## RbO3Cl (R3m, #160)
GW (G0W0 from PBE) results
computed band gap: 8.47 eV

## La3FeAl2O9 (P4/mmm, #123), +2.4% biaxial strain in the (001) plane
PBEsol results
strain normal to the (001) plane: -1.645 %

## GaBP2 (P3m1), -0.8% biaxial strain in the (0001) plane
PET-OMat-S (machine-learned potential) results
energy relative to the unstrained cell: 1.458 meV/atom
mean in-plane stress, positive in tension: -1.850 GPa

## ordered K0.75Na0.25Hg2 (P3m1, #156)
PET-OMat-S (machine-learned potential) results
remark: without LO-TO splitting
highest zone-center phonon: 117 cm⁻¹

## RuAl2 (Fddd, #70), -1% uniaxial strain along [100]
PET-MAD-S 1.6 (machine-learned potential) results
remark: without LO-TO splitting
highest zone-center phonon: 470 cm⁻¹

## In4TeSe2S (P3m1, #156)
r2SCAN+D4 results
computed band gap: 0.62 eV

## Ba2SbNbO6 (Pmm2, #25)
PBE results
remark: doubtful: it includes the strain energy of another functional's geometry
formation energy: -2.35 eV per atom

## NiZnCr3O8 (Cmc21, #36)
r²SCAN results
magnetic moment: 0.31 μB per atom

## SnBiSbTe4, sheet
PW91 results
ionization energy: 5.15 eV

## ordered Sn0.2Si0.8C (I-4m2, #119)
LDA results
remark: doubtful: it includes the strain energy of another functional's geometry
formation energy: 0.01 eV per atom

## cinnabar HgTe
WC results
volume: 29.9 Å³ per atom
observed: HgTe (F-43m): volume 34.01 Å³/atom (diffraction)

## alpha-alane (AlH3)
PBE results
density: 1.443 g/cm³
mean distance to the nearest neighbour: 1.724 Å
lattice constant a: 4.494 Å
lattice constant c: 11.85 Å
mean distance from the H site to its 2 nearest neighbours: 1.724 Å
observed: density 1.477 g/cm³ (α), a = 4.449, c = 11.804 Å (powder)

## Nb5MoN6 (Amm2, #38), -2% uniaxial strain along [010]
PBE results
computed band gap: 0.00 eV

## ordered Hf0.5Zr0.5N (P-6m2, #187), +3.6% uniaxial strain along [0001], other dimensions held
PBE results
density of states within about 0.2 eV of the Fermi level: 0.329 states/eV per atom
energy relative to the unstrained cell: 24.08 meV/atom
uniaxial stress, positive in tension: 17.55 GPa

## SnPbSSe, 2D sheet
LDA results
hole mass (harmonic mean over directions): 0.187 m_e

## K3MgMn2F9 (P4/mmm, #123)
PBE+U results
magnetic moment: 0.00 μB per atom

## WMo3O12 (Pm), +2% uniaxial strain along [100]
rVV10 results
longest distance from O to its first shell of neighbours: 1.967 Å
mean transverse strain: -0.601 %

## GaAl3PSb2As (Pm, #6)
LDA results
remark: doubtful: it includes the strain energy of another functional's geometry
formation energy: -0.27 eV per atom

## Ba2ZrTiO6 (Fm-3m, #225)
PBEsol+U results
remark: doubtful: it includes the strain energy of another functional's geometry
energy relative to the P4/mmm structure: -17.22 meV/atom

## ordered Hf0.75Ti0.25O2 (P-43m, #215)
PBE0 results
computed band gap: 5.96 eV

## Hf4Nb3 (Imm2, #44)
LDA results
lattice constant a: 2.866 Å
lattice constant b: 4.735 Å
lattice constant c: 19.73 Å
density: 12.31 g/cm³
mean distance to the nearest neighbour: 2.760 Å

## ordered MoS1.5Se0.5, 2D sheet, +2% biaxial strain in its plane
vdW-DF-cx results
remark: doubtful
electron affinity: 4.64 eV

## MoNi (P4/mmm, #123)
MACE-MPA-0 (machine-learned potential) results
elastic constant C44: 125.7 GPa
Poisson's ratio (Hill average): 0.351
longitudinal speed of sound in a polycrystal: 5.952 km/s
transverse speed of sound in a polycrystal: 2.851 km/s
elastic Debye temperature: 403.8 K

## CdMg3O4 (Pm)
MACE-MPA-0 (machine-learned potential) results
remark: without LO-TO splitting
highest zone-center phonon: 545 cm⁻¹

## YGaAlN3 (Cm, #8), Cm order with 29% unlike pairs
PW91 results
remark: doubtful: it includes the strain energy of another functional's geometry
formation energy: -1.31 eV per atom

## GeSb2Se4 (R-3m, #166), +2.25% shear strain between [11-20] and [0001]
LDA results
energy relative to the unstrained cell: 1.650 meV/atom
shear stress: 0.985 GPa

## cubic GaSb, +1% uniaxial strain along [111]
LDA results
remark: without LO-TO splitting
highest zone-center phonon: 228 cm⁻¹
observed: GaSb (F-43m): highest zone-centre phonon 226 cm⁻¹ (by Raman scattering, on a bulk sample)

## Pt3Al (Pm-3m, #221)
PBE results
bulk modulus: 226 GPa

## HfGeSi2O8 (C2, #5)
PBEsol results
remark: doubtful
hole mass (harmonic mean over directions): 2.998 m_e

## LuS (F-43m)
revPBE results
remark: doubtful: it includes the strain energy of another functional's geometry
formation energy: -1.37 eV per atom
observed: LuS (Fm-3m): formation enthalpy -416.6 kJ/mol (powder, 298 K, Knudsen effusion mass spectrometry with Gibbs-Duhem integration)

## SrCaHf2O6 (P4/mmm)
r²SCAN results
computed smallest direct gap: 4.660 eV

## zinc-blende GeC (F-43m, #216)
PBE+D3(BJ) results
computed band gap: 1.63 eV